Simulation summary

PET-OMAD-S (machine-learned potential) predicts that C15 Au2Na (uniaxial strain ε = -0.75% along [110]) has a volume of 19.7 Å³ per atom. In experiments on unstrained Au2Na (Fd-3m), the volume is 20.16 Å³/atom (diffraction).
revPBE gives Zn2PbSn (#6) a density of states within about 0.2 eV of the Fermi level of 0.408 states/eV per atom and a mean Fermi velocity of 10.95 10⁵ m/s.
PBE gives Fe2Mo (P63/mmc) (remark: doubtful: it includes the strain energy of another functional's geometry) a formation energy of 0.02 eV per atom.
PBE+D3(BJ) gives ordered GaTe0.75S0.25 (#156) a volume of 27.8 Å³ per atom.
MACE-MPA-0 (machine-learned potential) predicts that MgZnSSe (#156) has a volume of 23.6 Å³ per atom.
HSE06@PBE gives Ge2CO2 (I-4m2) (-2% biaxial strain in the (001) plane) a calculated smallest direct gap of 2.852 eV.
LDA predicts that BaSnHf2O6 (#25) (remark: doubtful) has a hole mass (harmonic mean over directions) of 2.323 m_e.
rVV10 predicts that AlB3As4 (#38) has a density of 3.560 g/cm³, a mean distance to the nearest neighbour of 2.042 Å, a lattice constant a of 3.548 Å, a lattice constant b of 15.00 Å, a lattice constant c of 12.59 Å and a mean distance from the As site to its first shell of neighbours of 2.056 Å.
PBE predicts that Ge2SeTe (R-3m) (remark: doubtful: the gap is so narrow that the bands may be crossed or inverted) has a calculated smallest direct gap of 0.114 eV.
HSEsol gives Sr2CaO3 (#164) (biaxial ε∥ = -2.4%, (0001) plane) a calculated band gap of 4.72 eV.
PET-OMat-S (machine-learned potential) gives a nanosheet of TaS2 (remark: without LO-TO splitting) a highest zone-center phonon of 392 cm⁻¹.
PBE+D3(BJ) predicts that Cu2WS2Se2 (#42) has a longest distance from Se to its first shell of neighbours of 2.433 Å.
r²SCAN+SOC predicts that ScIn2BN4 (#156) has a volume of 13.1 Å³ per atom.
PBE gives ordered Ga0.75Al0.25N (#215) a volume of 11.6 Å³ per atom.
PET-MAD-S 1.6 (machine-learned potential) gives Ag2HgSi (F-43m) (remark: without LO-TO splitting) a highest zone-center phonon of 103 cm⁻¹.
PBE gives PtNiGeSi (#99) a formation energy of -0.32 eV per atom.